DFT results

Measurements on ZnF2 (P42/mnm) find a = 4.703, c = 3.134 Å (296 K). According to rev-vdW-DF2, rutile ZnF2 [P42/mnm] has a lattice constant a of 4.747 Å and a lattice constant c of 3.161 Å.

When SmFeO3 (Pnma) is measured, a = 5.592, b = 7.706, c = 5.398 Å (diffraction, on the paper's own axes). At the r2SCAN+rVV10 level, orthoferrite SmFeO3 [Pnma] shows a lattice constant a of 5.606 Å, a lattice constant b of 7.668 Å and a lattice constant c of 5.354 Å.

In the lab, MgCr2O4 (Cmcm) shows a = 2.851, b = 9.489, c = 9.679 Å (powder, X-ray diffraction, on the paper's own axes). According to r2SCANh, CaTi2O4-type magnesium chromite has a lattice constant a of 2.840 Å, a lattice constant b of 9.468 Å and a lattice constant c of 9.650 Å.

At the revPBE+D3 level, Tl2Hg3S4 [C2/c] shows a lattice constant a of 11.432 Å, a lattice constant b of 6.773 Å, a lattice constant c of 12.917 Å and a cell angle β of 114.98 degrees.

Experiment gives La3Se4 (I-43d) a = 9.048 Å (diffraction). According to r2SCANh, Th3P4-type La3Se4 has a lattice constant a of 9.093 Å.

In experiments on YAuGe (P63mc), a = 4.41, c = 7.309 Å (diffraction). At the BLYP level, YAuGe [P63mc] shows a lattice constant a of 4.536 Å and a lattice constant c of 7.592 Å.

In the lab, Hf2InC (P63/mmc) shows a = 3.3, c = 14.73 Å (MAX phase). According to PBEsol, hafnium indium carbide MAX phase has a lattice constant a of 3.289 Å and a lattice constant c of 14.700 Å.

Measurements on Zr5Si3 (P63/mcm) find a = 7.87, c = 5.547 Å (Mn5Si3 type). At the HSE06 level, Mn5Si3-type Zr5Si3 [P63/mcm] shows a lattice constant a of 7.971 Å and a lattice constant c of 5.549 Å.

When DyNiSb (F-43m) is measured, a = 6.298 Å (powder). According to vdW-DF2, half-Heusler DyNiSb has a lattice constant a of 6.532 Å.

Experiment gives Ag8SnSe6 (Pmn21) a = 11.07 Å (β', 298 K, on the paper's own axes). At the HSEsol level, orthorhombic Ag8SnSe6 (remark: it relaxed far from the starting structure) shows a lattice constant a of 7.922 Å, a lattice constant b of 7.764 Å and a lattice constant c of 10.926 Å.

When TmPt2 (Fd-3m) is measured, a = 7.556 Å (diffraction). According to optB86b-vdW, TmPt2 [Fd-3m] has a lattice constant a of 7.592 Å.

In the lab, BaTe (Fm-3m) shows a = 6.99 Å (rock-salt, 298 K). At the optB88-vdW level, rock salt barium telluride shows a lattice constant a of 7.021 Å.

In the lab, GaP (F-43m) shows a = 5.45 Å (zincblende, table headed low temperature). At the revTPSS level, zinc blende gallium phosphide shows a lattice constant a of 5.469 Å.

When ErPdBi (F-43m) is measured, a = 6.595 Å (300 K, powder X-ray diffraction). At the r2SCANh level, ErPdBi [F-43m] shows a lattice constant a of 6.618 Å.

In experiments on PbSO4 (Pnma), a = 8.48 Å (synchrotron powder XRD, on the paper's own axes). According to r2SCAN+D3, anglesite (lead sulfate) has a lattice constant a of 8.430 Å, a lattice constant b of 5.382 Å and a lattice constant c of 6.948 Å.

According to RPBE, LiYbW2O8 [P2/c] has a lattice constant a of 5.049 Å, a lattice constant b of 6.135 Å, a lattice constant c of 11.086 Å and a cell angle β of 114.75 degrees.

At the r2SCANh level, TlInP2Se6 [P-1] shows a lattice constant a of 6.516 Å, a lattice constant b of 7.843 Å, a lattice constant c of 12.260 Å, a cell angle α of 101.67 degrees, a cell angle β of 93.59 degrees and a cell angle γ of 111.60 degrees.

In experiments on YbFe2O4 (R-3m), a = 3.44, c = 25.2 Å (298 K, powder x-ray diffraction). According to revPBE, YbFe2O4 [R-3m] has a lattice constant a of 3.476 Å and a lattice constant c of 25.657 Å.

At the r2SCAN+D3 level, kagome metal CsTi3Bi5 shows a lattice constant a of 5.773 Å and a lattice constant c of 9.394 Å.

Experiment gives ZrSe2 (P-3m1) a = 3.773 Å (CdI2 type). At the vdW-DF2 level, 1T-zirconium diselenide shows a lattice constant a of 3.917 Å and a lattice constant c of 6.436 Å.

Measurements on CuInS2 (I-42d) find a = 5.523, c = 11.133 Å (diffraction). According to r2SCAN, chalcopyrite copper indium sulfide [I-42d] has a lattice constant a of 5.526 Å and a lattice constant c of 11.133 Å.

As measured, LaRh2 (Fd-3m) has a = 7.628 Å (diffraction). According to rVV10, C15 LaRh2 [Fd-3m] has a lattice constant a of 7.776 Å.

As measured, CeOs4P12 (Im-3) has a = 8.075 Å (skutterudite). At the revPBE level, CeOs4P12 [Im-3] shows a lattice constant a of 8.145 Å.

As measured, NiSO4·H2O (C2/c) has a = 6.829, b = 7.605, c = 7.463 Å (monoclinic kieserite type (alpha), single crystal, 293 K, C2/c setting, single-crystal XRD, on the paper's own axes). At the vdW-DF3-opt2 level, dwornikite (NiSO4·H2O) shows a lattice constant a of 6.751 Å, a lattice constant b of 7.652 Å, a lattice constant c of 7.382 Å and a cell angle β of 117.26 degrees.

Experiment gives HoNiSb (F-43m) a = 6.262 Å (powder). At the PBE level, HoNiSb [F-43m] shows a lattice constant a of 6.336 Å.

Measurements on Ba2GdNbO6 (I4/m) find a = 5.994, c = 8.511 Å (tetragonal). At the PBE0 level, barium gadolinium niobate (Ba2GdNbO6) [I4/m] shows a lattice constant a of 5.979 Å and a lattice constant c of 8.542 Å.

When Cu3N (Pm-3m) is measured, a = 3.807 Å (ReO3 type). At the rVV10 level, copper nitride (Cu3N) [Pm-3m] shows a lattice constant a of 3.852 Å.

As measured, CsBi2 (Fd-3m) has a = 9.76 Å (C15 Cu2Mg type). At the vdW-DF3-opt2 level, Laves phase CsBi2 [Fd-3m] shows a lattice constant a of 9.687 Å.

When La5Ge3 (P63/mcm) is measured, a = 8.958, c = 6.795 Å (Mn5Si3 type, x-ray diffraction). According to r2SCAN0, La5Ge3 [P63/mcm] has a lattice constant a of 9.037 Å and a lattice constant c of 6.960 Å.

As measured, WSi2 (I4/mmm) has a = 3.21 Å (MoSi2 type). At the OFR2 level, tetragonal tungsten disilicide [I4/mmm] shows a lattice constant a of 3.207 Å and a lattice constant c of 7.798 Å.

Experiment gives BaSn5 (P6/mmm) a = 5.37, c = 7.097 Å (hexagonal, single crystal, 300 K, single-crystal X-ray diffraction). At the r2SCAN+rVV10 level, BaSn5 [P6/mmm] shows a lattice constant a of 5.365 Å and a lattice constant c of 7.151 Å.

According to PBE0, Mn2Al3Si3O11(OH)3 [P21/m] has a lattice constant a of 8.662 Å, a lattice constant b of 5.751 Å, a lattice constant c of 9.689 Å and a cell angle β of 109.30 degrees.